At the PBEsol level, Nb3Ta4C7 (R3m) shows a mean atomic volume of 11.0 Å3/atom. According to AM05, SrAl4 (I4/mmm) has a mean atomic volume of 21.7 Å3/atom. At the SevenNet-0 (machine-learned potential) level, ordered Ge0.75Si0.25 (P3m1) shows a mean atomic volume of 22.7 Å3/atom. According to r2SCAN, SrPtSb (P-6m2) (+1.5% biaxial strain in the (0001) plane) has a mean atomic volume of 27.3 Å3/atom. As measured, SiC (R3m) has a volume of 10.34 Å³/atom (27-layer polytype, diffraction). At the GFN1-xTB (tight binding) level, 27R-silicon carbide (R3m) shows a mean atomic volume of 11.3 Å3/atom. According to SevenNet-0 (machine-learned potential), Ag3HBr2 (P-3m1) has a mean atomic volume of 20.1 Å3/atom. When TaC (Fm-3m) is measured, the volume is 11.04 Å³/atom (diffraction). At the PBEsol level, tantalum carbide (F-43m) shows a mean atomic volume of 13.7 Å3/atom. According to MACE-MPA-0+D3(BJ) (machine-learned potential), Nb2LiRbO6 (R3) has a mean atomic volume of 16.1 Å3/atom. At the PBEsol level, CoCdO2 (R-3m) shows a mean atomic volume of 10.9 Å3/atom. According to PET-OMAD-S (machine-learned potential), AlGa2P2As (P3m1) (biaxial ε∥ = -1.2%, (0001) plane) has a mean atomic volume of 20.7 Å3/atom. According to AM05, ordered InP0.2As0.8 (Cm) (biaxial ε∥ = -1.5%, (001) plane) has a mean atomic volume of 27.8 Å3/atom. At the SevenNet-0 (machine-learned potential) level, Mg3S2Te (P3m1) shows a mean atomic volume of 26.5 Å3/atom. At the WC level, ordered Ta0.25Nb0.75Bi (Pmm2) (P = 1.5 GPa) shows a mean atomic volume of 22.6 Å3/atom. At the SevenNet-l3i5 (machine-learned potential) level, Zn3SeTe2 (Cmc21) (biaxial ε∥ = +1.5%, (001) plane) shows a mean atomic volume of 28.1 Å3/atom. Experiment gives Ba2TiO4 (P21/c) a volume of 17.65 Å³/atom (diffraction). According to CHGNet 0.3.0 (machine-learned potential), Ba2TiO4 (I4/mmm) has a mean atomic volume of 15.9 Å3/atom. In experiments on MgCl2 (R-3m), the volume is 21.88 Å³/atom (diffraction). According to rev-vdW-DF2, CdCl2-type magnesium chloride has a mean atomic volume of 22.1 Å3/atom. According to rev-vdW-DF2, ordered Hf0.5Zr0.5O2 (P-4m2) (biaxial ε∥ = -1.5%, (001) plane) has a mean atomic volume of 10.9 Å3/atom. At the PET-OMat-S (machine-learned potential) level, Cr5TaN6 (Cm) shows a mean atomic volume of 8.6 Å3/atom. According to PBE, Nb2ZrHfO8 (P-4m2) has a mean atomic volume of 11.1 Å3/atom. According to MACE-MPA-0 (machine-learned potential), SnAl2BaO6 (I-42m) has a mean atomic volume of 11.5 Å3/atom. According to GFN1-xTB (tight binding), Ni3PdSi4 (Pm) (biaxial ε∥ = -0.75%, (001) plane) (remark: doubtful: it relaxed to a cell whose proportions differ from the given one's by over 8%) has a mean atomic volume of 14.3 Å3/atom. According to PET-OMat-S (machine-learned potential), Sn2AuAg5 (Amm2) has a mean atomic volume of 19.5 Å3/atom. According to PBE+D3(BJ), BiSbTe3 (R3m) has a mean atomic volume of 32.5 Å3/atom. Experimentally, TlI (Pm-3m) has a volume of 36.99 Å³/atom (diffraction). According to optB88-vdW, TlI (Fm-3m) has a mean atomic volume of 43.1 Å3/atom.